Calculated properties

- ordered Sn0.75Ge0.25O in I4mm: HSE06@PBE computed smallest direct gap 2.368 eV
- gold(111) surface in Fm-3m, 4.7 Å thick layer: PET-OMAD-S (machine-learned potential) surface energy σ 0.94 J/m2; vs observed: Au (fcc, Fm-3m): mean surface energy = 1.4 J/m²
- SnGeBi4Te8 in Cm, atomically thin sheet, 1-layer-thick film: HSE06@PBE computed smallest direct gap 0.785 eV
- ordered W0.5Mo0.5Si2(110) surface in Cmme, 7.9 Å thick layer: PW91 computed energy band gap 0.00 eV
- YScGaN3 in Imm2: MACE-MPA-0 (machine-learned potential) volume 12.1 Å^3/atom
- Pb3CdTe4(100) surface in C2/m, 14.6 Å thick layer: r²SCAN conduction band minimum below the vacuum level 3.23 eV
- NiO8Cl2 in R-3, atomically thin sheet, 2 layers thick: rev-vdW-DF2 conduction band minimum below the vacuum level 6.67 eV
- InGa2Sb3 in P3m1, silicon replacing antimony (next to 1 Ga and 3 In), x_Si = 16.7%: GGA-PBEsol a 4.357 Å, c-axis length 10.65 Å, mean dopant–neighbour distance over the 4 closest atoms 2.551 Å, volumetric strain based on volume per atom -4.582 %
- Pb3Sn2S4Se(11-20) surface in R3m, 6.4 Å thick layer: WC conduction band minimum below the vacuum level 3.81 eV
- magnesium metavanadate(010) surface in C2/m, 5.2 Å thick layer: r²SCAN mean distance to the closest neighbouring atom 1.722 Å, geometric slab thickness excluding atomic radii 5.054 Å, separation of the closest pair of atoms 1.631 Å
- rock-salt YN in Fm-3m, (001) surface, 9.7 Å film: HSE06@PBE computed smallest direct gap 1.358 eV; vs observed: bulk YN (Fm-3m): smallest direct gap = 1.45 eV (powder, optical absorption edge)
- L12-ordered NiPt3, manganese replacing nickel, substituted fraction x = 1/8: r²SCAN (remark: doubtful) total spin magnetic moment of the cell 15.03 Bohr magnetons
- fluorite-type AuIn2(111) surface, 7.5 Å thick layer: r²SCAN density of electronic states g(E) within roughly 0.2 eV on either side of the Fermi level 0.422 states/eV per atom
- HfTiTe10 in Amm2, sheet, 2 layers: PBE+D3(BJ) computed energy band gap 0.00 eV
- lithium thiogallate in I-42d: GGA-PBE formation energy -1.04 eV/atom
- WMoP2Cl2 in P3m1, neutral vacant tungsten site, 24 atoms per supercell, pure elements as reference: LDA (remark: doubtful: it includes the strain energy of another functional's geometry) E_f 2.35 eV